Computed values

When orthorhombic calcium tin germanide (Ca3Sn2Ge3) (space group #63) is calculated with r2SCAN+rVV10, the formation energy from the elements is -0.53 eV atom⁻¹.
We ran r²SCAN on Zn8Al (space group R-3m) and found that its formation energy from the elements is 0.02 eV atom⁻¹.
When orthorhombic TeSeO4 (space group #36) is calculated with G0W0 with spin-orbit coupling, the theoretical VBM–CBM gap is 4.67 eV.
When orthorhombic potassium platinum gold oxide (KPtAuO4) (space group #62) is calculated with r²SCAN, the magnetization M is 0.00 Bohr magnetons per atom.
When zircon-type hafnium silicate is calculated with HSE06, of the electrons alone, at long wavelengths, the optical birefringence is 0.056 and the RI is 1.880.
When Ba2Y5Mg6 (space group P4/mmm) is calculated with r²SCAN, the mean atomic volume is 31.8 Å³/atom.
We ran a calculation of effective masses (r2SCAN on HSE06's structure, without spin-orbit coupling) on orthorhombic barium calcium tin oxide (BaCaSn2O6) (space group #26) and found that its hole effective mass in the lightest direction is 2.41 m₀, its hole effective mass in the heaviest direction is 2.97 m₀, its separation ΔE between the top valence band and the next lower band at the hole band edge is 0.00 eV, its closest approach in energy of the next band to the lowest conduction band in the vicinity of the CBM is 2.72 eV, its smallest energy separation to the next band among states near the valence band maximum is 0.00 eV and its magnitude of the exchange splitting of the conduction band edge is 0.00 eV.
We ran r²SCAN on tetragonal potassium tetrabromoplatinate(II) (space group #123) and found that its mean atomic volume is 34.0 Å³/atom.
We ran r²SCAN on NaTbW2O8 (space group P1) and found that its static εr is 12.6.
We ran r²SCAN on Cs2LiScF6 (space group Fm-3m) and found that its formation energy from the elements is -3.56 eV atom⁻¹.
We ran HSE on hexagonal lithium orthovanadate (space group #186) and found that its theoretical VBM–CBM gap is 5.78 eV. Measurements on Li3VO4 (Pmn21) find an optical gap of 3.87 eV (single crystal, UV-visible transmission edge).
When rhombohedral nickel rhodium hydride (NiRhH2) (space group #166) is calculated with isotropic Eliashberg theory in PBEsol, the superconducting transition temperature from isotropic Eliashberg theory is 0.1 K.
When tetragonal Zr-Ta compound ZrTa (space group #129) is calculated with GGA-PBEsol, the magnetization M is 0.00 Bohr magnetons per atom.
We ran r²SCAN on LiSbO3 (space group Pnna) and found that its electron density-of-states effective mass is 0.44 m₀, its m*e along the lightest axis is 0.39 m₀, its effective electron mass mn* in the direction of largest mass is 0.56 m₀, its splitting between the lowest and next conduction bands at the conduction band minimum is 2.16 eV, its hole DOS mass is 3.43 m₀ and its hole effective mass in the lightest direction is 1.23 m₀.
When BaCuScSe3 (space group Cmcm) is calculated with r²SCAN, the theoretical VBM–CBM gap is 0.87 eV.
When half-Heusler FeTiSb is calculated with GGA-PBE, the magnetization M is 0.32 Bohr magnetons per atom.